r2SCAN gives PdGa2O5 (C2/c) a calculated energy band gap of 1.37 eV. r²SCAN+rVV10 predicts that Ag2Fe3HfAs4 (P4mm) has a ρ of 8.79 g/cm3, a signed distance to the hull of all other phases (positive above) of 93 meV per atom, a crystal binding energy relative to isolated atoms of 4.23 eV atom⁻¹ and a D(EF) of 0.41 per eV per atom. r²SCAN+U gives CuMgCoO3 (Cm) a volume of 9.7 Å³ per atom. HSE06 predicts that InSr2O3I (P4/nmm) has a calculated energy band gap of 3.47 eV. r2SCAN predicts that Pt5CrNb (Pm) has a magnetic moment per atom of 0.00 μB per atom. LAK gives ZnSi3P2 (C2) a compression modulus of 93 GPa. r²SCAN+rVV10 predicts that Cu3NiCo2As3 (P63/mmc) has a ΔEf of 0.09 eV atom⁻¹. r²SCANh predicts that Nb2TaN5 (Cmc21) has a magnetic moment per atom of 0.00 μB per atom. r2SCAN gives MnAlSi (P4/mmm) a volume of 11.9 Å³ per atom. r²SCAN+DMFT at 600 K with a fixed double counting, paramagnetic gives NiCo3Fe4 (Im-3m) (double counting: fixed, bands: r2scan, kelvin: 600) a paramagnetic DMFT band gap of 0.0 eV, a largest long-lived local moment of the paramagnet along a single axis from dynamical mean-field theory of 2.38 Bohr magnetons and a largest instantaneous local magnetic moment along one axis from DMFT of 2.65 Bohr magnetons. r²SCAN+rVV10 gives PtBi2O6 (P212121) (spin-restricted) a calculated energy band gap of 0.00 eV. r²SCAN+rVV10 predicts that NaCl-type InAs (spin-restricted) has a volume of 22.6 Å³ per atom. Experimentally, InAs (F-43m) has a volume of 27.79 Å³/atom (diffraction). r2SCAN predicts that Sc2Mg2O5 (Pbam) has a volume of 10.7 Å³ per atom. r2SCAN predicts that V6LiO15 (Cm) has a ΔEf of -2.50 eV atom⁻¹. r2SCAN gives HfCu4O4 (P2/c) a volume of 12.7 Å³ per atom. r²SCAN+rVV10 predicts that SbO(PO4) (C2/c) has an elastic shear modulus of 51 GPa and a Young's modulus (Y) of 131 GPa. r²SCAN+rVV10 predicts that a (111) slab of FeKTe2 (I-42d) (remark: perhaps lowered by a distortion) has a surface energy of 0.34 J/m². r2SCAN gives WInO3 (Pn-3) a ΔEf of -1.75 eV atom⁻¹. r2SCAN predicts that Sb2Te3 (Pbcn) has a ΔEf of -0.04 eV atom⁻¹. Measurements on Sb2Te3 (rhombohedral, R-3m) find a formation enthalpy of -56.5 kJ/mol (298 K). r²SCAN+rVV10 predicts that NbSbSe4 (C2/c) has a calculated energy band gap of 0.59 eV. r²SCAN+rVV10 gives Nb3SbS6 (P63/mcm) a magnetic moment per atom of 0.00 μB per atom. r²SCAN+rVV10 predicts that FeNiCuKrS4 (P21/m) has a maximum local magnetic moment of 2.64 Bohr magnetons, a saturation magnetic polarisation Js of 0.00 T, a Fermi-level spin polarization magnitude of 0.00 % and an energetic preference for ferromagnetism over the lowest-lying alternative ordering of -63 meV per magnetic atom. r²SCAN+U predicts that BaNi2TiO6 (C2/m) has a volume of 11.6 Å³ per atom. r2SCAN predicts that WNbInN4 (Cm) has a calculated smallest direct gap of 0.62 eV.